{"formula": "tetragonal Sr2Ca2Sb2S", "sg": "I4/mmm", "xc": "DFT (LDA)", "lowest optical phonon at the zone centre (negative if imaginary) [cm⁻¹]": 49.01}
{"formula": "monoclinic CdHg4Se4Te", "sg": "Cm", "xc": "MACE-MPA-0 (machine-learned potential)", "lowest optical phonon at the zone centre (negative if imaginary) [cm⁻¹]": 22.50}
{"formula": "tetragonal GeS2 (germanium(IV) sulfide)", "sg": "I-42d", "case": "biaxially strained by +3% in the (001) plane, cell otherwise fixed", "xc": "DFT-HSE06", "lowest optical phonon at the zone centre (negative if imaginary) [cm⁻¹]": 91.60}
{"formula": "trigonal KAsS2", "sg": "P-3m1", "xc": "HISS", "lowest optical phonon at the zone centre (negative if imaginary) [cm⁻¹]": -141.7}
{"formula": "tetragonal NaYW2O8", "sg": "I-4", "case": "keeping the NaBiW2O8 lattice", "xc": "PET-OMAD-S (machine-learned potential)", "lowest optical phonon at the zone centre (negative if imaginary) [cm⁻¹]": 74.20}
{"formula": "cubic Ag3Cu", "sg": "Pm-3m", "xc": "EAM (force field)", "lowest optical phonon at the zone centre (negative if imaginary) [cm⁻¹]": 112.7}
{"formula": "tetragonal Ca2CdZnTe4", "sg": "I-4", "xc": "DFT-r2SCAN", "lowest optical phonon at the zone centre (negative if imaginary) [cm⁻¹]": 43.71, "mean lattice thermal conductivity at 300 K [W/(m K)]": 1.266, "lattice thermal conductivity across the c axis at 300 K [W/(m K)]": 1.322, "lattice thermal conductivity along the c axis at 300 K [W/(m K)]": 1.152, "mean lattice thermal conductivity at 300 K with a single isotope of each element [W/(m K)]": 1.274}
{"formula": "chalcopyrite zinc germanium arsenide", "case": "-2% [100] uniaxial strain", "xc": "DFT-r2SCAN", "lowest optical phonon at the zone centre (negative if imaginary) [cm⁻¹]": 73.99}
{"formula": "orthorhombic Pd2B", "sg": "Pnnm", "case": "+2% axial strain along [001] at fixed cross-section", "xc": "DFT-HSE06", "lowest optical phonon at the zone centre (negative if imaginary) [cm⁻¹]": 84.89}
{"formula": "monoclinic CdSnS2", "sg": "C2/m", "xc": "N12", "lowest optical phonon at the zone centre (negative if imaginary) [cm⁻¹]": 16.65}
{"formula": "ScAlSn", "sg": "Cmcm", "xc": "PET-OMat-S (machine-learned potential)", "lowest optical phonon at the zone centre (negative if imaginary) [cm⁻¹]": 54.94}
{"formula": "SrHg2Ge2", "sg": "I4/mmm", "case": "on the lattice of SrHg2In2", "xc": "DFT-PBEsol", "lowest optical phonon at the zone centre (negative if imaginary) [cm⁻¹]": -46.75}
{"formula": "TiNb2", "sg": "Cmmm", "xc": "DFT-PBEsol", "lowest optical phonon at the zone centre (negative if imaginary) [cm⁻¹]": 94.44}
{"formula": "tetragonal ZrZnAl2", "sg": "P4/mmm", "case": "keeping the ZrAuAl2 lattice", "xc": "DFT-HSE06", "lowest optical phonon at the zone centre (negative if imaginary) [cm⁻¹]": 141.6}
{"formula": "tetragonal Ni8Sn", "sg": "I4/mmm", "case": "under biaxial strain of -3% in the (001) plane", "xc": "DFT-r2SCAN", "lowest optical phonon at the zone centre (negative if imaginary) [cm⁻¹]": 135.8}
{"formula": "chalcostibite CuSbS2", "sg": "Pnma", "case": "+0.5% uniaxial strain along [001]", "xc": "DFT-r2SCAN", "lowest optical phonon at the zone centre (negative if imaginary) [cm⁻¹]": 35.37, "mean lattice thermal conductivity at 300 K [W/(m K)]": 3.219, "mean lattice thermal conductivity at 300 K with a single isotope of each element [W/(m K)]": 3.229, "experiment": "unstrained CuSbS2 (Pnma): thermal conductivity 1.5 W/(m K) (300 K)"}